Computed values

* MgO6Pt2Zn in R3, #146: r2SCAN unit cell dimension a 5.183 Å, unit-cell edge length c 13.61 Å, theoretical density 9.062 g/cm3, mean distance to the closest neighbouring atom 1.998 Å
* Al6As4InSb3 in C2/m, #12, pressurized to 2 GPa: r2SCAN unit cell dimension a 12.82 Å, cell length b 3.795 Å, unit-cell edge length c 11.87 Å, theoretical density 5.424 g/cm3, mean distance to the closest neighbouring atom 2.639 Å, shortest Al–neighbor distance in the first coordination shell 2.538 Å
* Al3Ga2InN6 in Cm, #8, (001) in-plane biaxial strain of -1.5%: r2SCAN unit cell dimension a 5.466 Å, cell length b 9.456 Å, unit-cell edge length c 5.205 Å, theoretical density 5.175 g/cm3, mean distance to the closest neighbouring atom 1.903 Å, shortest In–neighbor distance in the first coordination shell 2.120 Å
* rhombohedral bismuth telluride in R-3m, #166, pressurized to 3 GPa: r2SCAN+D3(BJ) unit cell dimension a 4.316 Å, unit-cell edge length c 30.10 Å, theoretical density 8.214 g/cm3, mean distance to the closest neighbouring atom 3.063 Å, shortest Te–neighbor distance in the first coordination shell 3.028 Å, first-shell Te bond distance (max.) 3.201 Å; vs expt.: Bi2Te3 (rhombohedral, R-3m) at ambient pressure: a = 4.38, c = 30.5 Å; Bi2Te3 (tetradymite structure, R-3m) at ambient pressure: density 7.86 g/cm³ (from X-ray cell)
* CdZn2O3 in P3m1: r2SCAN unit cell dimension a 3.306 Å, unit-cell edge length c 8.329 Å, theoretical density 6.132 g/cm3, mean distance to the closest neighbouring atom 1.991 Å
* C2CoLu in Amm2, #38: r2SCAN unit cell dimension a 3.435 Å, cell length b 4.442 Å, unit-cell edge length c 5.911 Å, theoretical density 9.498 g/cm3, mean distance to the closest neighbouring atom 1.806 Å, Lu–neighbour distance averaged over the 14 closest atoms 2.707 Å; vs expt.: a = 3.421, b = 4.488, c = 5.989 Å (295 K, powder X-ray diffraction, on the paper's own axes)
* B4Ti3 in Immm, #71: r2SCAN unit cell dimension a 3.032 Å, cell length b 3.257 Å, unit-cell edge length c 13.72 Å, theoretical density 4.579 g/cm3, mean distance to the closest neighbouring atom 2.018 Å; vs expt.: a = 3.259, b = 13.73, c = 3.032 Å (powder X-ray diffraction, on the paper's own axes), density 4.56 g/cm³ (orthorhombic, theoretical (X-ray) density)
* tetracyanoethylene (C6N4) in P21/c, #14, pressurized to 2 GPa: r2SCAN+D3(BJ) unit cell dimension a 6.623 Å, cell length b 5.775 Å, unit-cell edge length c 9.082 Å, theoretical density 1.605 g/cm3, mean distance to the closest neighbouring atom 1.194 Å, shortest C–neighbor distance in the first coordination shell 1.152 Å; vs expt.: C6N4 (P21/c): b = 6.21 Å (295 K, X-ray diffraction, on the paper's own axes)
* AlSeCl7 in P1, at 6 GPa: r2SCAN+D3(BJ) unit cell dimension a 5.840 Å, cell length b 7.610 Å, unit-cell edge length c 8.965 Å, theoretical density 3.049 g/cm3, mean distance to the closest neighbouring atom 2.129 Å, shortest Se–neighbor distance in the first coordination shell 2.144 Å
* Ca2LaS3 in P-3m1, #164: r2SCAN unit cell dimension a 4.053 Å, unit-cell edge length c 10.08 Å, theoretical density 3.651 g/cm3, mean distance to the closest neighbouring atom 2.865 Å
* CoNiSi2Zr in I-4m2, #119: r2SCAN unit cell dimension a 3.760 Å, unit-cell edge length c 9.590 Å, theoretical density 6.491 g/cm3, mean distance to the closest neighbouring atom 2.377 Å
* TiSnPtSe6 in P3m1: r2SCAN+D3(BJ) unit cell dimension a 3.704 Å, unit-cell edge length c 17.61 Å, theoretical density 6.628 g/cm3, mean distance to the closest neighbouring atom 2.590 Å, shortest Sn–neighbor distance in the first coordination shell 2.677 Å, first-shell Sn bond distance (max.) 2.681 Å
* HfO7Si2V in C2, #5: r2SCAN unit cell dimension a 6.535 Å, cell length b 8.485 Å, unit-cell edge length c 4.714 Å, theoretical density 5.166 g/cm3, mean distance to the closest neighbouring atom 1.707 Å, lattice parameter β (conventional cell) 102.1 deg
* AsIrTe in Pca21, #29: r2SCAN unit cell dimension a 6.204 Å, cell length b 6.215 Å, unit-cell edge length c 6.205 Å, theoretical density 10.96 g/cm3, mean distance to the closest neighbouring atom 2.538 Å; vs expt.: AsIrTe (pyrite-type derivative): density 11.19 g/cm³ (298 K, X-ray density)
* MgLuAlO4 in Imma: r2SCAN unit cell dimension a 5.968 Å, cell length b 6.274 Å, unit-cell edge length c 8.610 Å, theoretical density 5.980 g/cm3, mean distance to the closest neighbouring atom 1.985 Å, shortest Al–neighbor distance in the first coordination shell 1.919 Å
* BiIn2SbTe6 in Pm, -3% biaxial strain in the (001) plane: r2SCAN+D3(BJ) unit cell dimension a 7.212 Å, cell length b 4.171 Å, unit-cell edge length c 10.80 Å, theoretical density 6.950 g/cm3, mean distance to the closest neighbouring atom 2.937 Å, shortest In–neighbor distance in the first coordination shell 2.844 Å
* AuBaMg2Pt in I4mm, #107: r2SCAN unit cell dimension a 4.410 Å, unit-cell edge length c 12.29 Å, theoretical density 8.033 g/cm3, mean distance to the closest neighbouring atom 2.861 Å
* STe3TiW in Cm, #8: r2SCAN+rVV10 unit cell dimension a 6.129 Å, cell length b 3.540 Å, unit-cell edge length c 13.64 Å, theoretical density 7.254 g/cm3, mean distance to the closest neighbouring atom 2.636 Å, W–neighbour distance averaged over the 6 closest atoms 2.723 Å
* GaScTa in P4/nmm, #129: r2SCAN unit cell dimension a 3.931 Å, unit-cell edge length c 7.514 Å, theoretical density 8.456 g/cm3, mean distance to the closest neighbouring atom 2.807 Å, Sc–neighbour distance averaged over the 9 closest atoms 3.022 Å
* AgAu6LiZn4 in I4/mmm, #139: r2SCAN (remark: doubtful: the k-mesh, or the interpolation on it, may be too coarse) unit cell dimension a 4.377 Å, unit-cell edge length c 19.97 Å
* GaOPS3 in P1, #1: r2SCAN unit cell dimension a 5.256 Å, cell length b 5.619 Å, unit-cell edge length c 5.666 Å, theoretical density 2.805 g/cm3, mean distance to the closest neighbouring atom 1.853 Å
* RbS2Y in R-3m, #166: PBEsol unit cell dimension a 4.015 Å, unit-cell edge length c 22.67 Å, theoretical density 3.753 g/cm3, mean distance to the closest neighbouring atom 2.875 Å; vs expt.: a = 4.044 Å (X-ray diffraction)
* STeW in R3m, #160, pressurized to 1 GPa: rev-vdW-DF2 unit cell dimension a 3.341 Å, unit-cell edge length c 19.51 Å, theoretical density 9.072 g/cm3, mean distance to the closest neighbouring atom 2.531 Å, shortest S–neighbor distance in the first coordination shell 2.435 Å, first-shell S bond distance (max.) 2.435 Å
* BaBe2P2 in I4/mmm: r2SCAN unit cell dimension a 3.750 Å, unit-cell edge length c 12.87 Å, theoretical density 3.988 g/cm3, mean distance to the closest neighbouring atom 2.459 Å
* AgInSe2 in P3m1: r2SCAN unit cell dimension a 4.317 Å, unit-cell edge length c 7.040 Å, theoretical density 5.564 g/cm3, mean distance to the closest neighbouring atom 2.584 Å; vs expt.: AgInSe2 (chalcopyrite, I-42d): density 5.8 g/cm³
* H4LiNa3Te4 in P1, #1: PBEsol (remark: doubtful) unit cell dimension a 6.321 Å, unit-cell edge length c 8.578 Å
* Cl3Cs2FH2 in Fmm2, #42, uniaxial strain ε = +1.2% along [100]: r2SCAN unit cell dimension a 8.856 Å, cell length b 9.986 Å, unit-cell edge length c 10.24 Å, theoretical density 2.883 g/cm3, mean distance to the closest neighbouring atom 1.936 Å, shortest Cs–neighbor distance in the first coordination shell 3.501 Å
* Ga2IrSc in Cmcm, #63, pressurized to 3 GPa: r2SCAN unit cell dimension a 4.189 Å, cell length b 9.586 Å, unit-cell edge length c 6.511 Å, theoretical density 9.569 g/cm3, mean distance to the closest neighbouring atom 2.578 Å, shortest Ir–neighbor distance in the first coordination shell 2.524 Å
* F6HgMgNa2 in R3, #146, uniaxial strain ε = +1% along [1-100]: r2SCAN unit cell dimension a 5.655 Å, unit-cell edge length c 14.48 Å, theoretical density 4.817 g/cm3, mean distance to the closest neighbouring atom 2.073 Å, shortest Na–neighbor distance in the first coordination shell 2.221 Å, first-shell Na bond distance (max.) 2.385 Å
* Al2As5In4P in P3m1, #156: r2SCAN unit cell dimension a 4.181 Å, unit-cell edge length c 20.68 Å, theoretical density 4.876 g/cm3, mean distance to the closest neighbouring atom 2.525 Å
* Br4ClILa2 in Amm2, #38, pressurized to 2 GPa: r2SCAN unit cell dimension a 9.230 Å, cell length b 4.273 Å, unit-cell edge length c 12.25 Å, theoretical density 5.221 g/cm3, mean distance to the closest neighbouring atom 3.016 Å, shortest Cl–neighbor distance in the first coordination shell 2.841 Å
* HgSb2 in P-3m1, #164: r2SCAN unit cell dimension a 4.265 Å, unit-cell edge length c 5.668 Å, theoretical density 8.261 g/cm3, mean distance to the closest neighbouring atom 3.026 Å, Sb–neighbour distance averaged over the 6 closest atoms 3.067 Å